Simulation summary

Task: estimate the SevenNet-l3i5+D3(BJ) (machine-learned potential) result for CuNbO₃ (R3̄c) (-1% biaxial strain in the (0001) plane).
Answer: cell volume per atom 11.2 A^3/atom
When unstrained CuNbO3 (C2/m) is measured, the volume is 13.54 Å³/atom (diffraction).

Q: What does MACE-MPA-0 (machine-learned potential) give for La2CrNiO6 (Fm-3m)?
A: The longitudinal wave velocity of the polycrystalline aggregate is 6.524 km s⁻¹, the vt (polycrystal) is 3.285 km s⁻¹ and the Debye temperature from elastic wave velocities is 480.6 K.

Q: What does r²SCAN give for manganite (HMnO₂) (+1.5% shear strain between [100] and [010])?
A: The magnetic moment per atom is 0.00 μB/atom.

Task: estimate the MS2 result for cubic rubidium lead iodide (Pm3̄m).
Answer: lowest Γ-point phonon frequency excluding acoustic modes (imaginary reported as negative) -26.34 cm-1

Task: estimate the HSE06@PBE result for HfPtS₄ (P2/m) (+1.6% uniaxial strain along [001], other dimensions held) (remark: doubtful: the step to a band edge, which was taken from another method's bands, may not hold here).
Answer: calculated band gap 1.27 eV

Task: estimate the r²SCAN result for SiGe₅N₈ (R3̄m).
Answer: cell volume per atom 9.6 A^3/atom

Q: What does MACE-MPA-0 (machine-learned potential) give for TaTi₂C₃ (Immm)?
A: The cell volume per atom is 10.5 A^3/atom.

Q: What does rev-vdW-DF2 give for GeBi₄Te₇ (P3̄m1)?
A: The formation energy per atom is -0.21 eV atom⁻¹.
In experiments on GeBi4Te7 (P-3m1), the formation enthalpy is -191 kJ/mol (quantitative DTA).

Task: estimate the PBE0 result for rocksalt lead telluride (Fm3̄m).
Answer: calculated Eg^dir 1.492 eV
Measurements on PbTe (Fm-3m) find a smallest direct gap of 0.32 eV (rocksalt, 300 K, direct).

Task: estimate the r²SCAN result for VWSe2Te2 (P3m1) (remark: doubtful: it includes the strain energy of another functional's geometry).
Answer: formation energy per atom -0.45 eV atom⁻¹

Q: What does LDA give for K₂AgI₃ (P3̄m1)?
A: The lowest Γ-point phonon frequency excluding acoustic modes (imaginary reported as negative) is 45.93 cm-1.

Task: estimate the GGA-PBE result for Au₄Ag₅Sn₃ (P3m1).
Answer: D(E) averaged from about 0.4 eV below to about 0.4 eV above EF 0.240 states/eV per atom

Task: estimate the MACE-MPA-0 (machine-learned potential) result for LaBi (lanthanum bismuthide) (Fm3̄m) (on the lattice of LaSb).
Answer: Hill-averaged shear modulus GH 30.57 GPa, Hill-averaged Young's modulus 77.20 GPa, c11 135.3 GPa, c12 13.65 GPa, c44 18.54 GPa and Poisson's ratio (Hill) 0.263

Task: estimate the MACE-MPA-0 (machine-learned potential) result for YVTe₄ (P6̄m2) (at 1.5 GPa).
Answer: cell volume per atom 29.7 A^3/atom

Q: What does PBE+rVV10L give for beta-NbRu (remark: doubtful: it includes the strain energy of another functional's geometry)?
A: The E − E(P4/mmm) is 24.16 meV per atom.

Q: What does GGA-PBEsol give for a sheet of SnPtSe4 (+1.2% biaxial strain in its plane)?
A: The conduction band minimum below the vacuum level is 4.68 eV.